Experimentally, MoSi2 (I4/mmm) has a = 3.19, c = 7.83 Å (C11b). Calculations on α-MoSi₂ (I4/mmm) with BEEF-vdW yield a lattice constant a of 3.211 Å and a lattice constant c of 7.868 Å.
With BLYP, we obtain for ordered In₀.₅Al₀.₅P (I4̄2d) a lattice constant a of 5.813 Å and a lattice constant c of 11.554 Å.
As measured, ZnEr2BaO5 (Pnma) has a = 12.298, b = 5.694, c = 7.045 Å (diffraction, on the paper's own axes). With hybrid DFT (HSE06), we obtain for ZnEr₂BaO₅ (Pnma) a lattice constant a of 12.226 Å, a lattice constant b of 5.656 Å and a lattice constant c of 7.016 Å.
Experiment gives BiCdO2Cl (P21/m) a = 7.588, b = 4.14, c = 6.059 Å (293 K, powder X-ray diffraction, on the paper's own axes). With B3LYP, we obtain for BiCdO2Cl (P21/m) (remark: it relaxed far from the starting structure) a lattice constant a of 6.630 Å, a lattice constant b of 4.244 Å, a lattice constant c of 7.677 Å and a cell angle β of 92.00 degrees.
In the lab, BiB3O6 (C2) shows a = 7.12, b = 4.995, c = 6.508 Å (four-circle X-ray diffraction, on the paper's own axes). Calculations on alpha-BiB₃O₆ with hybrid DFT (HSE06) yield a lattice constant a of 6.914 Å, a lattice constant b of 5.383 Å, a lattice constant c of 6.598 Å and a cell angle β of 105.30 degrees.
Experiment gives ZnGeN2 (Pna21) a = 5.467, b = 6.446, c = 5.191 Å (powder XRD, on the paper's own axes). Calculations on β-NaFeO2-type ZnGeN₂ with r2SCAN+rVV10 yield a lattice constant a of 5.433 Å, a lattice constant b of 6.410 Å and a lattice constant c of 5.176 Å.
In experiments on InCl3 (C2/m), a = 6.415, b = 11.09, c = 6.292 Å (229.99 K, X-ray diffraction, on the paper's own axes). With DFT-PBEsol, we obtain for InCl₃ (C2/m) a lattice constant a of 6.453 Å, a lattice constant b of 11.171 Å, a lattice constant c of 6.690 Å and a cell angle β of 107.72 degrees.
Measurements on ZnGeP2 (I-42d) find a = 5.465, c = 10.771 Å (chalcopyrite, 298 K). With BLYP, we obtain for chalcopyrite ZnGeP2 (I-42d) a lattice constant a of 5.601 Å and a lattice constant c of 11.053 Å.
Calculations on K3Nb2AsSe11 (Cc) with revPBE yield a lattice constant a of 15.654 Å, a lattice constant b of 14.005 Å, a lattice constant c of 10.415 Å and a cell angle β of 97.96 degrees.
Experimentally, CaSi2O5 (C2/c) has a = 6.342 Å (single crystal, single-crystal X-ray diffraction at room pressure, on the paper's own axes). Calculations on monoclinic CaSi₂O₅ with RPBE yield a lattice constant a of 6.520 Å, a lattice constant b of 8.524 Å, a lattice constant c of 6.697 Å and a cell angle β of 113.85 degrees.
Experimentally, FeHoO3 (Pnma) has a = 5.591, b = 7.602, c = 5.278 Å (orthorhombic perovskite, 300 K, Pnma setting, powder X-ray diffraction, on the paper's own axes). With HSE06+D3, we obtain for FeHoO₃ (Pnma) a lattice constant a of 5.542 Å, a lattice constant b of 7.528 Å and a lattice constant c of 5.210 Å.
Calculations on NbSe₃ (P2₁/m) with DFT (LDA) yield a lattice constant a of 9.874 Å, a lattice constant b of 3.431 Å, a lattice constant c of 15.258 Å and a cell angle β of 108.33 degrees.
In the lab, Li4GeS4 (Pnma) shows a = 14.034, b = 7.755, c = 6.15 Å (diffraction, on the paper's own axes). With DFT-PBEsol, we obtain for thio-LISICON Li₄GeS₄ a lattice constant a of 14.036 Å, a lattice constant b of 7.705 Å and a lattice constant c of 6.081 Å.
When InTiNi2 (Fm-3m) is measured, a = 6.099 Å (Cu2MnAl type). With DFT-PBE, we obtain for L21 InTiNi₂ a lattice constant a of 6.128 Å.
Experimentally, ZrCaO3 (Pm-3m) has a = 4.02 Å (diffraction). With r2SCAN+rVV10, we obtain for cubic perovskite ZrCaO₃ a lattice constant a of 4.103 Å.
Experiment gives Fe3P (I-4) a = 9.1, c = 4.45 Å (tetragonal). Calculations on Fe3P (I-4) with vdW-DF3-opt2 yield a lattice constant a of 8.970 Å and a lattice constant c of 4.344 Å.
When Cr2FeS4 (Fd-3m) is measured, a = 9.966 Å (daubreeite, spinel type, 298 K, X-ray diffraction). Calculations on spinel Cr₂FeS₄ with MS2 yield a lattice constant a of 9.980 Å.
Experimentally, Ba4B11O20F (Cmc21) has a = 18.811, b = 10.715, c = 8.603 Å (296 K, diffraction, on the paper's own axes). Calculations on Ba4B11O20F (Cmc21) with PBE+D3 yield a lattice constant a of 18.934 Å, a lattice constant b of 10.737 Å and a lattice constant c of 8.658 Å.
When Sb2Te2Se (R-3m) is measured, a = 4.188, c = 29.937 Å (302 K, diffraction). Calculations on tetradymite-type Sb₂Te₂Se with DFT (r2SCAN) yield a lattice constant a of 4.223 Å and a lattice constant c of 31.346 Å.
When La10OSe14 (I41/acd) is measured, a = 15.92, c = 21.065 Å (293 K, diffraction). With PBE0, we obtain for La10OSe14 (I41/acd) a lattice constant a of 15.950 Å and a lattice constant c of 21.088 Å.
Measurements on HgSO4 (Pmn21) find a = 6.581, b = 4.785, c = 4.821 Å (diffraction, on the paper's own axes). Calculations on HgSO₄ (Pmn2₁) with vdW-DF-cx yield a lattice constant a of 6.600 Å, a lattice constant b of 4.805 Å and a lattice constant c of 4.866 Å.
As measured, Cr3B4 (Immm) has a = 2.949, b = 2.992 Å (powder, X-ray diffraction, on the paper's own axes). Calculations on Cr₃B₄ (Immm) with vdW-DF-cx yield a lattice constant a of 2.931 Å, a lattice constant b of 2.897 Å and a lattice constant c of 12.975 Å.
When SnCsI3 (Pnma) is measured, a = 10.35, b = 4.763, c = 17.684 Å (300 K, diffraction, on the paper's own axes). Calculations on SnCsI₃ (Pnma) with vdW-DF2 (remark: it relaxed far from the starting structure) yield a lattice constant a of 9.276 Å, a lattice constant b of 12.745 Å and a lattice constant c of 8.591 Å.
Experimentally, ZnCu (Pm-3m) has a = 2.948 Å (β, CsCl type). Calculations on beta-brass (ZnCu) (Pm3̄m) with r2SCANh yield a lattice constant a of 2.923 Å.